With DFT (PBE), we obtain for CuCrS2 (copper chromium sulfide) (space group R3m, no. 160) (remark: doubtful: it includes the strain energy of another functional's geometry) an energy of formation of -0.5 eV per atom.
Calculations on MnP-type PtSi (001) (slab thickness = 14.8 Å) with DFT (PBEsol) yield a mean distance to the nearest neighbour of 2.407 Å, a distance between the film's outermost nuclei of 13.80 Å and a shortest distance between two atoms of 2.363 Å.
With DFT (PBEsol), we obtain for MoC (molybdenum carbide) (space group P63/mmc, no. 194) a density of states within about 0.4 eV of the Fermi level of 0.356 states/eV per atom.
Experimentally, Mo (Im-3m) has a mean surface energy of 1.96 J/m² (solid-vapor, at the melting point). With PET-MAD-S 1.6 (machine-learned potential), we obtain for Mo (110) (space group Im-3m, no. 229) (slab thickness = 8.9 Å) a surface energy of 3.0 J/m².
With DFT (PBE), we obtain for hexagonal MoP (11-20) (slab thickness = 9.7 Å) a mean distance to the nearest neighbour of 2.425 Å, a distance between the film's outermost nuclei of 8.396 Å and a shortest distance between two atoms of 2.375 Å.
With PBE+D3(BJ), we obtain for a 2D sheet of LiSbSe2 (space group P4/nmm, no. 129) (number of layers: 2) a mean distance to the nearest neighbour of 2.674 Å, a height between the outermost atoms of 20.23 Å and a mean spacing of the layers of 11.62 Å.
With MACE-MPA-0 (machine-learned potential), we obtain for B3N2As (100) (space group Imm2, no. 44) (slab thickness = 4.3 Å) a surface energy of 0.3 J/m².
Calculations on the point defect Ga_Sn in SnSi3C2Ge2 (space group P3m1, no. 156) (1-in-4 replacement) with DFT (PBEsol) yield a substitution energy of -0.9 eV.
With DFT (PBE), we obtain for Sc4O3S3 (space group R32, no. 155) an elastic constant C33 of 166.9 GPa, an elastic constant C44 of 50.83 GPa, a Poisson's ratio (Hill average) of 0.320, a longitudinal speed of sound in a polycrystal of 7.282 km/s, a transverse speed of sound in a polycrystal of 3.744 km/s and an elastic Debye temperature of 494.4 K.
With DFT (PBEsol), we obtain for CrPtTe4 (chromium platinum telluride) (space group P-3m1, no. 164) a net moment of 0.5 μB per atom.
With SevenNet-0 (machine-learned potential), we obtain for BaSrZrTiO6 (space group I-4, no. 82) a volume of 14 Å³ per atom.
Calculations on vacancy-ordered double perovskite Rb2SnBr6 with DFT (PBEsol) yield an energy of formation of -1.4 eV per atom.
With DFT (PBE), we obtain for a (100)-oriented surface of Fe-Co-Pd compound FeCoPd (space group I4mm, no. 107) (slab thickness = 4.2 Å) a net moment of 1.8 μB per atom.
Calculations on a (001)-oriented surface of high-temperature clinoenstatite (MgSiO3) (space group C2/c, no. 15) (slab thickness = 9.9 Å) with rigid-ion Morse (force field) yield a surface energy of 1.5 J/m².
Experimentally, NaF (Fm-3m) has a volume of 12.44 Å³/atom (303 K, diffraction). Calculations on B1 NaF with vdW-DF-cx yield a volume of 13 Å³ per atom.
With PBEsol+D3, we obtain for a 2D sheet of As2Se3 (space group C2/m, no. 12) (number of layers: 3) an electron affinity of 4.3 eV.